{"formula": "2H-WSSe", "case": "(0001)-plane biaxial strain: +1%", "xc": "PBE+D3(BJ)", "remark": "without LO-TO splitting", "highest phonon wavenumber at q = 0 (without LO–TO splitting) [cm⁻¹]": 412, "observed": "WSSe (Janus 2H-type monolayer, P3m1): highest zone-centre phonon 423 cm⁻¹ (monolayer, 10 K, Raman)"}
{"formula": "Ta2W3CN4", "sg": "I4/mmm", "xc": "DFT (PBEsol)", "ΔH_f [eV/atom]": -0.47}
{"formula": "alpha-bismuth", "xc": "DFT (PBE)", "remark": "doubtful", "N(E) within ~0.4 eV of E_F [states/eV per atom]": 0.188, "intraband plasma energy for polarisation parallel to the c axis [eV]": 1.843, "(ρλ)_avg over directions [10⁻¹⁶ Ω m²]": 85.96, "ab-plane ρ × λ [10⁻¹⁶ Ω m²]": 76.97, "ρλ along the c-axis [10⁻¹⁶ Ω m²]": 112.2}
{"formula": "InScSe2", "sg": "I4/mcm", "xc": "PET-OMAD-S (machine-learned potential)", "remark": "without LO-TO splitting", "highest phonon wavenumber at q = 0 (without LO–TO splitting) [cm⁻¹]": 317}